Simulation summary

According to DFT-r2SCAN, WTaAl2 (Cmmm) has a calculated band gap of 0.00 eV. According to DFT-PBEsol, Co3Rh (Pm-3m) (on the lattice of Ir3Rh) has a lowest optical phonon at the zone centre (negative if imaginary) of 38.09 cm⁻¹. At the revTPSS level, Cu2GeS3 (P31m) (remark: doubtful: it includes the strain energy of another functional's geometry) shows a formation energy of -0.13 eV per atom. Experiment gives Cu2GeS3 (Cc) a formation enthalpy of -213.7 kJ/mol (298 K, EMF with Cu4RbCl3I2 solid electrolyte). According to PBEsol+DMFT, TaVW2 (Imm2) has a calculated band gap of 0.00 eV. At the DFT-r2SCAN level, Sc2Se (P63mc) shows a density of 4.121 g/cm³, a mean distance to the nearest neighbour of 2.688 Å, a lattice constant a of 3.637 Å, a lattice constant c of 11.88 Å and a mean distance from the Se site to its 6 nearest neighbours of 2.689 Å. According to DFT (LDA), Hf4Nb4ZnIn (Cmmm) has a density of states within about 0.2 eV of the Fermi level of 0.914 states/eV per atom. At the HISS level, MgCd6Se6Te (R3m) shows a calculated smallest direct gap of 1.753 eV. According to PET-OMat-S+D3(BJ) (machine-learned potential), Al5P2Sb3 (I-4m2) has a lowest optical phonon at the zone centre (negative if imaginary) of 53.02 cm⁻¹. At the PET-OMAD-S (machine-learned potential) level, Ca3InO (Pm-3m) shows a volume of 22.4 Å³ per atom. According to DFT-HSE06, La3SbTe2 (Immm) has a lowest optical phonon at the zone centre (negative if imaginary) of 52.63 cm⁻¹. According to HSE06+BSE, normal spinel MgAl2O4 (-3% uniaxial strain along [111]) has a refractive index at 589 nm with excitons of 1.771. In experiments on unstrained MgAl2O4 (spinel, Fd-3m), the refractive index is 1.719 (at 589 nm, natural mineral). At the PET-OMAD-S (machine-learned potential) level, Sc2TeSe (P-6m2) (+4.5% uniaxial strain along [0001], other dimensions held) shows an energy relative to the unstrained cell of 15.94 meV/atom and a uniaxial stress, positive in tension of 5.095 GPa.